Computed values

[GGA-PBEsol] α-NaFeO₂ (R-3m, no. 166) (remark: not the ground state): V/N = 10 Å³/atom [experimental value: NaFeO2 (Pna21): volume = 13.60 Å³/atom (diffraction)]
[GGA-PBEsol] ordered Ge₀.₈Si₀.₂ (C2/m, no. 12): V/N = 22 Å³/atom
[LDA] ZnBr₂ (P-3m1, no. 164): V/N = 23 Å³/atom [experimental value: ZnBr2 (I41/acd): volume = 29.42 Å³/atom (diffraction)]
[GGA-PBEsol] GeC (R-3m, no. 166), ε_biax = -1% in the (0001) plane: V/N = 12 Å³/atom
[MACE-MPA-0+D3(BJ) (machine-learned potential)] ordered Al₀.₅In₀.₅SiS₃ (Cm, no. 8), uniaxially strained by -1.2% along [100]: V/N = 21 Å³/atom
[GGA-PBEsol] TaRuRhNi (Pmmm, no. 47): V/N = 14 Å³/atom
[r2SCAN+SOC] NbInSn (Cmcm, no. 63): V/N = 21 Å³/atom
[GGA-PBEsol] KLuO₂ (R-3m, no. 166): V/N = 15 Å³/atom
[AM05] Cu2Ga3 (P-3m1), +0.75% uniaxial strain along [0001]: V/N = 15 Å³/atom
[r2SCAN+SOC] ordered CaMg₀.₅Zn₀.₅Ga₂Al (C222, no. 21): V/N = 20 Å³/atom
[GGA-PBEsol] BaZnO₂ (R-3m, no. 166), at a pressure of 2 GPa: V/N = 21 Å³/atom [experimental value: BaZnO2 (P3121) at ambient pressure: volume = 16.84 Å³/atom (diffraction)]
[r2SCAN+SOC] V3In (Pm-3n), at 6 GPa: V/N = 15 Å³/atom